| compound | space group | theory | formation energy [eV per atom] | experimental value |
|---|---|---|---|---|
| BiCuAuIn | P3m1 | PET-MAD-S 1.6 (machine-learned potential) | -0.06 | - |
| CuAu-type InCuS₂ | - | PBEsol | -0.52 | InCuS2 (I-42d): formation enthalpy = -222 kJ/mol (give or take 0.034, from 902 to 1,110 K, by Knudsen-cell mass spectrometry) |
| ordered Rb₀.₅K₀.₅ZnP | P3̄m1 | MACE-MPA-0+D3(BJ) (machine-learned potential) | -0.42 | - |
| Sn₃ZrSe₈ | P2/m | r2SCAN+D3(BJ) | -0.69 | - |